Compound; Space group; System; Functional; Remark; Result; experiment
Zn0.891Cd0.109S; F-43m; random alloy; r²SCAN; -; "mean Zn–S NN distance 2.34 Å; mean Cd–S NN distance 2.51 Å"; -
KZn4P3; No. 166; v_P center, Wyck. 6c, x/a = 0, y/b = 0, z/c = 0.27; DD-RSH-CAM; further charges may be stable; "donor level (1+/0) above E_v 1.41 eV; donor level (1+/0) below E_c 0.00 eV"; -
rutile GeO2; -; Ga_Ge–N_O center; HSE; "Ga_Ge–N_O(+3) has rearranged away from the named sites; the host may rearrange around N_O(+4)"; complex binding energy (Ga_Ge¹⁻ + N_O⁴⁺ ⇌ (Ga_Ge-N_O)³⁺, energy released on pairing) 2.83 eV; -
Ti6Ga2O(1 0 0) surface; No. 225; Ti4O-terminated, with Ti2Ga2 beneath, from the bulk band edges; r²SCAN; -; valence band maximum below the vacuum level 4.13 eV; -
AgCu2SbTe4; I-42m; (001) surface, ending in half a plane of Cu over 2 Te; r2SCAN+rVV10; -; surface energy per unit area 0.47 J/m²; -
wurtz-stannite AgCd2GaSe4(0 1 0) surface; -; Se-terminated, with Ag beneath; r2SCAN+rVV10; -; isotropic part of the surface stress tensor (positive for tension) 0.4 N/m; -
α-KHF2; No. 140; F_i center; HSE; -; "donor level (1+/0) above E_v 1.02 eV; donor level (1+/0) below E_c 8.38 eV; acceptor level (0/1−) above E_v 3.33 eV; acceptor level (0/1−) below E_c 6.07 eV"; -
InSiTe3; No. 162; H_i center; HSE; further charges may be stable; "transition level (1+/1−) above E_v 0.85 eV; transition level (1+/1−) below E_c 0.10 eV"; -
NiCu3; Cmmm; (010) surface, ending in 2 Cu over NiCu and, on the other side, ending in NiCu over 2 Cu; r²SCAN; -; "average surface formation energy 2.01 J/m²; mean surface stress (f_xx + f_yy)/2 (tension positive) 2.2 N/m"; -
InAlSb2; I-42d; (101) surface, ending in half a plane of Sb over In; r2SCAN+rVV10; -; Sb surface-atom displacement along the outward normal, referenced to the slab center -0.26 Å; -
erniggliite (Tl2SnAs2S6); -; (10-11)-oriented surface, S-terminated, with Tl beneath; r2SCAN+rVV10; -; surface energy per unit area 0.42 J/m²; -
Zr2ON2; No. 1; v_Zr center, 1a site (0.79, 0.32, 0.04), most favorable growth conditions for the defect; r2SCAN with HSE06 band edges; further charges may be stable; ΔH_f (E_F = E_VBM + E_g/2) 7.06 eV; -
SrRuO3; No. 20; -; r²SCAN; -; mean atomic volume 12.7 Å3/atom; SrRuO3 (Pnma): volume = 12.08 Å³/atom (diffraction)
KSnO(PO4); No. 33; C_O center, 4a position with (x, y, z) = (0.11, 0.82, 0.53); r2SCAN with HSE06 band edges; -; "double donor level (2+/1+) above E_v 1.91 eV; double donor level (2+/1+) below E_c 3.27 eV; double acceptor level (1−/2−) above E_v 4.94 eV; double acceptor level (1−/2−) below E_c 0.24 eV"; -
Ag2Pd(SO4)2(0 1 0) surface; No. 2; O-terminated, with AgSO beneath, from the bulk band edges; r²SCAN; -; CBM depth below vacuum 5.53 eV; -
hexagonal-diamond Ge; -; Ga_Ge center; r2SCAN with HSE06 band edges; -; "acceptor level (0/1−) above E_v 0.02 eV; acceptor level (0/1−) below E_c 0.37 eV"; Ge (diamond, Fd-3m): defect level above the valence band = 0.0108 eV (for Ga, acceptor, substitutional), defect level above the valence band = 0.0108 eV (for Ga, acceptor)
HfGeSe; No. 129; -; r²SCAN; -; mean atomic volume 18.8 Å3/atom; volume = 18.61 Å³/atom (diffraction)
SrMg4Au(1 0 0) surface; No. 51; terminated by a half-occupied layer of Mg, with Mg and SrMgAu beneath; r²SCAN; -; WF 3.28 eV; -
ordered In0.875Ga0.125P; No. 216; Sn_In center, 4a site (0, 0, 0), most favorable growth conditions for the defect; r2SCAN+rVV10 with HSE06 band edges; -; "ΔE_f(q = +1) with the Fermi energy at the VBM -0.84 eV; ΔE_f(q = 0) with the Fermi energy at the VBM 0.56 eV"; -
AlN; -; H migration by the interstitial mechanism, wurtzite, charge -1; RPA+ on r2SCAN's orbitals; this method missed its lab check; migration energy E_m parallel to [0 0 1] 1.87 eV; -
wolframite-type MgWO4; -; Al_Mg center; r2SCAN with HSE06 band edges; further charges may be stable; "zero-phonon line for hole capture in charge state 0 3.98 eV; reorganization energy for hole capture by the q = 0 defect 0.92 eV; mean phonon energy E_ph for capture of a hole by the 0 charge state 81 meV; S (Huang–Rhys, lower bound) for h⁺ capture at q = 0 11.3; classical activation barrier to radiationless hole capture at a centre of charge 0 2.54 eV; vertical emission energy for radiative hole capture by the 0 state 3.06 eV"; -
BiGaIr2S6; No. 11; F_S center, 2e site (0.05, 0.25, 0.8); HSE; -; "transition level (1+/1−) above E_v 0.86 eV; transition level (1+/1−) below E_c 0.79 eV"; -
GdGa; Cmcm; (110) surface, ending in Gd over Ga; r²SCAN; -; local magnetic moment of the topmost Gd atoms 7.30 Bohr magnetons; -
2H-MoS2; No. 194; F_S–v_Mo center; HSE; -; "acceptor level (0/1−) above E_v 0.34 eV; acceptor level (0/1−) below E_c 1.10 eV; double acceptor level (1−/2−) above E_v 0.97 eV; double acceptor level (1−/2−) below E_c 0.47 eV"; -